{"compound": "rhombohedral ThOHBr", "space_group": "R-3m, No. 166", "method": "HSE06+D3(BJ)", "bulk modulus [GPa]": 56}
{"compound": "monoclinic Al2SSe2", "space_group": "Cc, No. 9", "method": "DD-r²SCANH", "theoretical band-gap energy [eV]": 4.4}
{"compound": "hexagonal Ru6TaW", "space_group": "P-6m2, No. 187", "method": "HSE06", "formation energy [eV per atom]": -0.2}
{"compound": "rhombohedral Al4HgSb4S", "space_group": "R3m, No. 160", "method": "r2SCAN", "effective mass of electrons [mₑ]": 0.13}
{"compound": "Ba2IrZnN", "space_group": "P4/mmm", "method": "r2SCAN", "near-Fermi-level density of states (DOS, window half-width ≈ 0.2 eV) [states/eV per atom]": 0.437}
{"compound": "trigonal SiGe", "space_group": "P3m1, No. 156", "system": "at 3 GPa", "method": "Tersoff (force field)", "remark": "without LO-TO splitting", "highest-frequency Γ mode without LO–TO splitting [cm^-1]": 466, "lab value": "Si0.5Ge0.5 (diamond-type random alloy, Fd-3m): highest zone-centre phonon = 490 cm⁻¹ (film, 300 K, Raman scattering)"}
{"compound": "trigonal CSi3Ge4", "space_group": "P3m1, No. 156", "method": "r2SCAN", "theoretical band-gap energy [eV]": 0.0}
{"compound": "TaSnS2Se2", "space_group": "C2/m", "method": "rVV10", "near-Fermi-level density of states (DOS, window half-width ≈ 0.4 eV) [states/eV per atom]": 0.355}